compound & symmetry & expt. & functional & remark & result \\
\hline
eitelite Na$_{2}$MgC$_{2}$O$_{6}$ & - & refractive index 1.605 (at 589 nm, in the basal plane) & DFT (PBE) & - & mean clamped-ion dielectric constant 2.475; orientationally averaged refractive index in the long-wavelength limit 1.573; Δn (n$_{e}$ − n$_{o}$) -0.166 \\
Cs2PtCl5F & I4mm & - & DFT (PBEsol) & - & mean clamped-ion dielectric constant 3.055; orientationally averaged refractive index in the long-wavelength limit 1.748; Δn (n$_{e}$ − n$_{o}$) -0.075 \\
gamma-Si$_{3}$N$_{4}$ & Fd$\bar{3}$m, cubic & Si3N4 (amorphous): electronic permittivity 3.8 & DFT (PBE) & - & mean clamped-ion dielectric constant 5.306 \\
Al$_{4}$AsP$_{3}$ & P$\bar{4}$3m, cubic & - & DFT-LDA & doubtful & mean clamped-ion dielectric constant 8.643; orientationally averaged refractive index in the long-wavelength limit 2.940 \\
Mg$_{3}$ZnO$_{4}$ & Cmmm, orthorhombic & - & DFT (PBEsol) & - & mean clamped-ion dielectric constant 3.592; orientationally averaged refractive index in the long-wavelength limit 1.895 \\
Cu$_{2}$InGaO$_{4}$ & P$\bar{3}$m1, trigonal & - & DFT (PBE) & doubtful & mean clamped-ion dielectric constant 5.638 \\
Cd3ZnTeS3 & R3m & - & DFT (PBEsol) & doubtful & mean clamped-ion dielectric constant 7.590; orientationally averaged refractive index in the long-wavelength limit 2.755 \\
In$_{3}$GaS$_{4}$ & Pm, monoclinic & - & DFT (PBEsol) & - & mean clamped-ion dielectric constant 10.19; orientationally averaged refractive index in the long-wavelength limit 3.192 \\
Sr2TiSnO6 & I4/m & - & DFT (PBEsol) & - & mean clamped-ion dielectric constant 4.984; orientationally averaged refractive index in the long-wavelength limit 2.232; Δn (n$_{e}$ − n$_{o}$) 0.018 \\
Cs$_{2}$TeBr$_{3}$Cl$_{3}$ & Fmm2, orthorhombic & - & DFT (PBEsol) & - & mean clamped-ion dielectric constant 3.786; orientationally averaged refractive index in the long-wavelength limit 1.946 \\
Cs2SnF6 & P-3m1 & - & DFT (PBE) & - & mean clamped-ion dielectric constant 2.197; orientationally averaged refractive index in the long-wavelength limit 1.482; Δn (n$_{e}$ − n$_{o}$) -0.024 \\
α-NaH$_{2}$N & Fddd, orthorhombic & - & DFT (PBEsol) & - & mean clamped-ion dielectric constant 2.631; orientationally averaged refractive index in the long-wavelength limit 1.622 \\
γ-Ge3N4 & Fd-3m & - & r2SCAN+D3(BJ)-ATM & - & mean clamped-ion dielectric constant 6.266 \\
Zn2SnSiO6 & R3 & - & DFT (PBEsol) & - & mean clamped-ion dielectric constant 4.306; orientationally averaged refractive index in the long-wavelength limit 2.075; Δn (n$_{e}$ − n$_{o}$) -0.076 \\
Mg$_{6}$AsP$_{2}$Br$_{3}$ & R32, rhombohedral & - & DFT (PBEsol) & doubtful & mean clamped-ion dielectric constant 6.285; orientationally averaged refractive index in the long-wavelength limit 2.507 \\
HfZrTi$_{2}$O$_{8}$ & P$\bar{4}$m2, tetragonal & - & r2SCAN+D3(BJ)-ATM & - & mean clamped-ion dielectric constant 6.168 \\
LiI & Fm$\bar{3}$m, cubic & electronic permittivity 3.8 (tabulated), refractive index 1.96 (NaCl type, single crystal, at 470 nm) & DFT (PBE) & - & mean clamped-ion dielectric constant 4.129; orientationally averaged refractive index in the long-wavelength limit 2.032; Δn (n$_{e}$ − n$_{o}$) 0.000 \\
In$_{2}$GaAl$_{3}$N$_{6}$ & P31m, trigonal & - & r2SCAN meta-GGA & - & mean clamped-ion dielectric constant 5.263; orientationally averaged refractive index in the long-wavelength limit 2.294 \\
PbAs2O6 & P-31m & refractive index 2.2 (average index) & DFT (PBE) & - & mean clamped-ion dielectric constant 4.537; orientationally averaged refractive index in the long-wavelength limit 2.130; Δn (n$_{e}$ − n$_{o}$) -0.015 \\
In$_{2}$AlGaS$_{3}$Se & Pm, monoclinic & - & DFT (PBEsol) & - & mean clamped-ion dielectric constant 10.32; orientationally averaged refractive index in the long-wavelength limit 3.212 \\
PbZrO$_{3}$ & P4mm, tetragonal & PbZrO3 (Pbam): electronic permittivity 4.8, refractive index 2.16 (at 589 nm, least principal value) & DFT (PBE) & - & mean clamped-ion dielectric constant 6.020; orientationally averaged refractive index in the long-wavelength limit 2.454; Δn (n$_{e}$ − n$_{o}$) -0.074 \\
cubic perovskite CsCaBr3 & Pm-3m & - & DFT (PBE) & - & mean clamped-ion dielectric constant 2.975; orientationally averaged refractive index in the long-wavelength limit 1.725; Δn (n$_{e}$ − n$_{o}$) 0.000 \\
Al3AsPSb & C2221 & - & DFT (PBEsol) & doubtful & mean clamped-ion dielectric constant 10.20; orientationally averaged refractive index in the long-wavelength limit 3.194 \\
ScInN$_{2}$ & Pmmn, orthorhombic & - & DFT (PBE) & - & mean clamped-ion dielectric constant 8.906 \\